DFT results

Formula & Space group & System & Method & Remark & Result & lab value \\
\hline
BaMnPBi & I4/mmm & - & PBE & - & shear modulus (Hill average) 28.09 GPa; Young's modulus (Hill average) 69.47 GPa; largest spin moment on one atom 3.461 μB; Poisson's ratio (Hill average) 0.237; longitudinal speed of sound in a polycrystal 3.536 km/s; transverse speed of sound in a polycrystal 2.077 km/s & - \\
Al$_{2}$Ti$_{4}$CN & P$\bar{3}$m1 & - & PBE & - & energy of formation -0.99 eV/atom & - \\
Ba3Al2Si2 & Immm & +1.5% biaxial strain in the (100) plane & MS2 & - & density of states within about 0.2 eV of the Fermi level 0.421 states/eV per atom & - \\
CoB & Pnma & ε_[010] = +1.2%, uniaxial & PBE & - & volume 7.8 Å³/atom & unstrained CoB (Pnma): volume = 7.86 Å³/atom (diffraction) \\
GaInN$_{2}$ & P3m1 & (10$\bar{1}$0)-plane biaxial strain: -1% & optB88-vdW & - & energy relative to the unstrained cell 2.425 meV/atom; mean in-plane stress, positive in tension -2.650 GPa & - \\
TiSiO4 & Cmmm & -1.6% biaxial strain in the (010) plane & PET-OMat-S (machine-learned potential) & - & energy relative to the unstrained cell 11.49 meV/atom; mean in-plane stress, positive in tension -12.72 GPa & - \\
Ru$_{2}$CrLi & Fm$\bar{3}$m & (001)-plane biaxial strain: +1% & r2SCAN & - & density of states within about 0.2 eV of the Fermi level 0.769 states/eV per atom; mean Fermi velocity 3.689 10⁵ m/s; energy relative to the unstrained cell 1.997 meV/atom; mean in-plane stress, positive in tension 3.091 GPa & - \\
Si$_{6}$GeSn$_{5}$ & P3m1 & (0001)-plane biaxial strain: -2% & PBEsol & - & energy relative to the unstrained cell 10.10 meV/atom; mean in-plane stress, positive in tension -3.094 GPa & - \\
SnSi$_{5}$Ge$_{6}$ & P3m1 & (0001)-plane biaxial strain: +1.5% & r2SCAN & - & volume 23.1 Å³/atom & - \\
graphite (C) & P6$_{3}$/mmc & (0001)-plane biaxial strain: +1% & rVV10 & without LO-TO splitting & top optical phonon 1441 cm-1 & unstrained C (graphite, P63/mmc): highest zone-centre phonon = 1588 cm⁻¹ (E1u infrared-active mode, infrared spectroscopy) \\
ZnMgO$_{2}$ & P3m1 & - & WC & doubtful: it includes the strain energy of another functional's geometry & energy relative to the P-3m1 order -1.436 meV/atom & - \\
α-Fe$_{2}$O$_{3}$ & R$\bar{3}$c & ferromagnetic order & r2SCAN & - & net moment 2.00 μB/atom & Fe2O3 (α (hematite), R-3c): saturation moment per atom = 0.002 μB (in a saturating field, along perpendicular to [111], weak ferromagnetic moment of canted antiferromagnet) \\
Sc2GaN3 & I4/mmm & - & PET-MAD-S 1.6 (machine-learned potential) & without LO-TO splitting & top optical phonon 659 cm-1 & - \\
WSnO$_{5}$ & I4mm & - & CHGNet 0.3.0 (machine-learned potential) & without LO-TO splitting & top optical phonon 930 cm-1 & - \\
Cd2SSe & P3m1 & - & r2SCAN & - & shear modulus (Hill average) 15.69 GPa; Young's modulus (Hill average) 42.99 GPa; elastic constant C11 77.11 GPa; elastic constant C12 46.70 GPa; elastic constant C13 40.41 GPa & - \\
GaIn$_{3}$S$_{4}$ & I422 & P = 0.5 GPa & r2SCAN & - & volume 24.1 Å³/atom & - \\
SrCd3O4 & Pm-3m & - & PBE & - & energy of formation -1.41 eV/atom & - \\
Ni$_{2}$PtIrSi$_{4}$ & Pm & (100)-plane biaxial strain: +1.2% & MACE-MPA-0 (machine-learned potential) & - & volume 13.8 Å³/atom & - \\
Ti$_{2}$SrBaO$_{6}$ & P4/mmm & (001)-plane biaxial strain: +3% & LDA & doubtful & hole mass (harmonic mean over directions) 1.168 m_e & - \\
Ag$_{2}$O & Fm$\bar{3}$m & - & HSE06 & - & calculated band gap 0.00 eV & Ag2O (Pn-3m): band gap = 1.2 eV \\
Zr2Sn3Se10 & C2/m & - & LDA & doubtful & density of states within about 0.4 eV of the Fermi level 0.255 states/eV per atom & - \\
SnFeBa$_{2}$O$_{6}$ & Fm$\bar{3}$m & - & PBEsol & doubtful & density of states within about 0.2 eV of the Fermi level 0.175 states/eV per atom; spin polarisation near the Fermi level 60.61 % & - \\
beta-Zr & Im$\bar{3}$m & - & rSCAN & - & volume 22.8 Å³/atom & volume = 23.72 Å³/atom (diffraction) \\
ZrHfO$_{4}$ & P$\bar{4}$2$_{1}$m & - & r2SCAN & - & energy of formation -3.82 eV/atom & - \\